Simulation summary

Crystal & Space group & Theory & Remark & Energy of formation [eV/atom] & measured \\
\hline
Mo2CSi & R-3m & r2SCAN meta-GGA & - & -0.06 & - \\
Au2ZnSnS4 & I-42m & MACE-MPA-0 (machine-learned potential) & - & -0.24 & - \\
ThZn4C4 & I4/m & r2SCAN+SOC & doubtful: it includes the strain energy of another functional's geometry & 0.66 & - \\
PtSi & Pm-3m & DFT (PBE) & - & -0.21 & PtSi (Pnma): formation enthalpy = -120 kJ/mol, or -0.62 eV/atom (298.15 K) \\
Fe3Sn & Fm-3m & DFT (PBEsol) & - & 0.06 & - \\
ordered Na0.5K0.5NbO3 & R3 & WC & - & -2.64 & - \\
NbSi2CGe2 & P3m1 & DFT (PBEsol) & - & 0.21 & - \\
GeSb2Se4 & I-4m2 & DFT-LDA & doubtful: it includes the strain energy of another functional's geometry & -0.12 & - \\